potassium gallium germanide (KGaGe) in P6_3/mmc was studied in r²SCAN (remark: without LO-TO splitting), where its highest zone-center phonon frequency equals 276 cm-1. Within MACE-MPA-0 (machine-learned potential), TaNbMoNi intermetallic in F-43m (remark: without LO-TO splitting) is found to have a highest zone-center phonon frequency of 191 cm-1. Cu3Au-type HfIr3 was studied in PBEsol (remark: without LO-TO splitting), where its highest zone-center phonon frequency equals 179 cm-1. Within optPBE-vdW, tantalum selenide (TaSe2) in R-3m (+3% biaxial strain parallel to (0001)) (remark: without LO-TO splitting) is found to have a highest zone-center phonon frequency of 240 cm-1. Sn4GeSi3 in R3m (+6.75% shear strain between [1-100] and [0001]) was studied in r²SCAN (remark: without LO-TO splitting), where its highest zone-center phonon frequency equals 448 cm-1. ε-NTi2 was studied in HSE06 (remark: without LO-TO splitting), where its highest zone-center phonon frequency equals 661 cm-1. Within rVV10, S2Se4V3 in P-3m1 (same cell size and shape as Sn3S2Se4) (remark: without LO-TO splitting) is found to have a highest zone-center phonon frequency of 215 cm-1. Within r²SCAN, Mg2Se3Sn2Te in Cm (-3% equibiaxial strain in (100), other strain components zero) (remark: without LO-TO splitting) is found to have a highest zone-center phonon frequency of 257 cm-1. Ag3Te2 in P4mm was studied in HSE06 (remark: without LO-TO splitting), where its highest zone-center phonon frequency equals 150 cm-1. HgS2Se2Zn3 in Pm (under uniaxial strain of +2% in the [100] direction) was studied in MACE-MPA-0 (machine-learned potential) (remark: without LO-TO splitting), where its highest zone-center phonon frequency equals 286 cm-1. InGa5BAs7 in R3m (-3% uniaxial strain along [0001]) was studied in PBEsol (remark: without LO-TO splitting), where its highest zone-center phonon frequency equals 641 cm-1. Within PBEsol, AlBiGaP in Cc (remark: without LO-TO splitting) is found to have a highest zone-center phonon frequency of 420 cm-1. zinc-blende CdSe in F-43m (+3% [110] uniaxial strain, lateral dimensions fixed) was studied in SevenNet-l3i5 (machine-learned potential) (remark: without LO-TO splitting), where its highest zone-center phonon frequency equals 155 cm-1. In experiments on unstrained CdSe (zincblende, F-43m), the zone-centre TO phonon is 169 cm⁻¹ (300 K). Bi3O2S3 in I4/mmm (+2.4% biaxial strain parallel to (001)) was studied in rVV10 (remark: without LO-TO splitting), where its highest zone-center phonon frequency equals 482 cm-1. Within PET-MAD-S 1.6+D3(BJ) (machine-learned potential), NaSeTeY in R3m (remark: without LO-TO splitting) is found to have a highest zone-center phonon frequency of 210 cm-1. copper platinum fluoride (CuPtF6) in R-3 (under uniaxial strain of +2% in the [0001] direction) was studied in r²SCAN (remark: without LO-TO splitting), where its highest zone-center phonon frequency equals 569 cm-1. dry ice (CO2) (at p = 4 GPa) was studied in HSE06+D3 (remark: without LO-TO splitting), where its highest zone-center phonon frequency equals 2478 cm-1. Experiment gives CO2 (alpha-CO2 (cubic), Pa-3) a highest zone-centre phonon of 2344 cm⁻¹ (film, 65 K, infrared transmission spectroscopy). Within r²SCAN, zeta′-Au5Sn (remark: without LO-TO splitting) is found to have a highest zone-center phonon frequency of 133 cm-1. hafnium platinum selenide (HfPt2Se6) in R-3 was studied in r²SCAN+D3(BJ) (remark: without LO-TO splitting), where its highest zone-center phonon frequency equals 233 cm-1. Within PBEsol, LuZr4 in I4/m (remark: without LO-TO splitting) is found to have a highest zone-center phonon frequency of 152 cm-1. magnesium mercury sulfide (MgHgS2) in P-4m2 was studied in PBEsol (remark: doubtful; without LO-TO splitting), where its highest zone-center phonon frequency equals 350 cm-1. Within HSE06, V4In3 intermetallic in P6/mmm (remark: not the ground state; doubtful: the pseudopotential, basis or grid may have caused an error; without LO-TO splitting) is found to have a highest zone-center phonon frequency of 432 cm-1. Hf2S3Se3Sn in P3m1 (-1.5% biaxial strain parallel to (0001)) was studied in rVV10 (remark: without LO-TO splitting), where its highest zone-center phonon frequency equals 334 cm-1. Within MACE-MPA-0 (machine-learned potential), AlInLa2O2Sr4 in I4/mmm (same cell size and shape as Ca4La2AlInO2) (remark: without LO-TO splitting) is found to have a highest zone-center phonon frequency of 374 cm-1. Within PET-OMAD-S (machine-learned potential), magnesium cadmium zinc telluride (MgCdZn4Te6) in P3m1 (remark: without LO-TO splitting) is found to have a highest zone-center phonon frequency of 282 cm-1. SnC in R3m was studied in PBEsol (remark: without LO-TO splitting), where its highest zone-center phonon frequency equals 652 cm-1. Within PBEsol, TiNb2Mn intermetallic in Immm (remark: without LO-TO splitting) is found to have a highest zone-center phonon frequency of 273 cm-1. strontium scandium indium oxide (Sr2Sc3InO8) in Cm (+2.25% biaxial strain parallel to (100)) was studied in SevenNet-0 (machine-learned potential) (remark: without LO-TO splitting), where its highest zone-center phonon frequency equals 606 cm-1. Within PBEsol, BiNbO4 in C2/c (-2% biaxial strain in the (001) plane) (remark: without LO-TO splitting) is found to have a highest zone-center phonon frequency of 739 cm-1. When unstrained BiNbO4 (Pnna) is measured, the highest zone-centre phonon is 894 cm⁻¹ (powder, Raman scattering at room temperature). lead zirconium hafnium oxide (Pb3Zr2HfO9) in P3m1 was studied in SevenNet-0+D3(BJ) (machine-learned potential) (remark: without LO-TO splitting), where its highest zone-center phonon frequency equals 774 cm-1. Within PBEsol, HI2Rb in I4/mcm (remark: without LO-TO splitting) is found to have a highest zone-center phonon frequency of 900 cm-1. hafnium platinum silicide (Hf2PtSi2) in Immm was studied in PBEsol (remark: without LO-TO splitting), where its highest zone-center phonon frequency equals 484 cm-1.